Simulation summary

| formula | symmetry | case | theory | result | lab value |
|---|---|---|---|---|---|
| rhombohedral CsInBr3 | R-3 | (10-10) surface plane, 9.4 Å film | LDA | computed lowest direct bandgap 1.254 eV | - |
| orthorhombic SnSiGe2 | Imm2 | - | HSEsol | computed lowest direct bandgap 0.210 eV | - |
| orthorhombic LaO2 | Amm2 | - | LDA | computed lowest direct bandgap 2.850 eV | - |
| tetragonal FrAuI2Cl | I4/mmm | (1 0 0) surface plane, 12.2 Å film | PBEsol | computed lowest direct bandgap 0.873 eV | - |
| rhombohedral GeSi5 | R32 | (10-11) surface plane, 11.1 Å film, hydrogen-capped | HSE06 | computed lowest direct bandgap 2.168 eV; E_surf with the bulk solid and H2 molecules as reference states 0.250 J/m^2 | - |
| rhombohedral RaWF6 | R-3m | (11-20) surface plane, 7.6 Å film | HSE06 | computed lowest direct bandgap 1.568 eV | - |
| orthorhombic Zn2AlNO2 | Cmc2_1 | (1 0 0) surface plane, 14.2 Å film | TM | computed lowest direct bandgap 1.865 eV | - |
| InGa5N6 | C2 | (100) surface, 14.6 Å film | r²SCAN | computed lowest direct bandgap 1.504 eV | - |
| monoclinic RbAgO2 | C2/c | - | MS-B86bl | computed lowest direct bandgap 1.998 eV | - |
| Mo4Se7S | R3m | sheet, 1 layer | HSEsol | computed lowest direct bandgap 2.020 eV | - |
| rhombohedral Na3LuCl6 | R-3 | (11-20) surface plane, 14.0 Å film | BLYP+D3 | computed lowest direct bandgap 4.704 eV | - |
| orthorhombic Ag2HgGeS2Te2 | Fmm2 | (1 1 0) surface plane, 15.0 Å film | HSE12 | computed lowest direct bandgap 1.567 eV | - |
| monoclinic Hf2N2O | P2_1/m | (0 1 0) surface plane, 5.1 Å film | HSE06 | computed lowest direct bandgap 2.392 eV | - |
| LiInSi2O6 | C2/c | (001) surface, 10.1 Å film | r2SCAN+D4 | computed lowest direct bandgap 2.226 eV | - |
| cubic RhBiSe | P2_13 | - | MS1 | computed lowest direct bandgap 0.816 eV | - |
| Pb4GeSe5 | I4 | - | r²SCAN | computed lowest direct bandgap 0.833 eV | Pb4GeSe5 (alloy, Fm-3m): band gap = 0.35 eV (300 K) |